trigonal Hf3V2Se10 (P-3m1, #164) by PBE+D3(BJ) => magnetic moment per atom 0.15 Bohr magnetons per atom
LiScMn2O4 (P4/mmm) by optB88-vdW (remark: not the ground state) => magnetic moment per atom 0.80 Bohr magnetons per atom
tetragonal GdErV2O8 (I-4m2, #119) by hybrid DFT (HSE06) => magnetic moment per atom 0.83 Bohr magnetons per atom
trigonal VSe2 (P-3m1, #164), (0001) biaxial strain, ε = +2.25% by WC => magnetic moment per atom 0.00 Bohr magnetons per atom
tetragonal EuSn3 (P4/mmm, #123) by DFT (PBEsol) => magnetic moment per atom 0.00 Bohr magnetons per atom
orthorhombic Cd2MnSeTe2 (Imm2, #44), (001) in-plane biaxial strain of -3%, no out-of-plane cell relaxation by DFT-LDA => magnetic moment per atom 0.83 Bohr magnetons per atom
monoclinic Sr3FeGe5O14 (C2, #5) by PBE+U => magnetic moment per atom 0.17 Bohr magnetons per atom
Co2FeAl (Fm-3m) by DFT (r2SCAN) => magnetic moment per atom 1.25 Bohr magnetons per atom [expt.: saturation moment per atom = 1.35 μB (polycrystal, 4.2 K, SQUID magnetometry)]
trigonal Na3YV2O8 (P-3m1, #164) by DFT (r2SCAN) => magnetic moment per atom 0.00 Bohr magnetons per atom
Ba2CaOsO6 (Fm-3m) by TPSS => magnetic moment per atom 0.20 Bohr magnetons per atom
cubic TiPtAl2 (Fm-3m, #225), +0.5% [110] uniaxial strain by AM05 => magnetic moment per atom 0.50 Bohr magnetons per atom
cubic CuAlCr4S8 (F-43m, #216), pressure: 3 GPa by DFT (PBE) => magnetic moment per atom 0.85 Bohr magnetons per atom
T-phase BiFeO3 by DFT (PBEsol) (remark: not the ground state) => magnetic moment per atom 0.94 Bohr magnetons per atom [expt.: BiFeO3 (perovskite): saturation moment per atom = 0.01 μB (in a saturating field, 5 K, weak ferromagnetism of canted antiferromagnet, epitaxial film, SQUID magnetometry)]
VPt2Se6, 2D slab by DFT (PBEsol) => magnetic moment per atom 0.12 Bohr magnetons per atom
tetragonal MnS (I-4m2, #119) by DFT (r2SCAN) => magnetic moment per atom 0.00 Bohr magnetons per atom
rhombohedral ScBi2FeO6 (R3, #146), (0001) biaxial strain, ε = +2% by HSEsol (remark: not the ground state) => magnetic moment per atom 0.50 Bohr magnetons per atom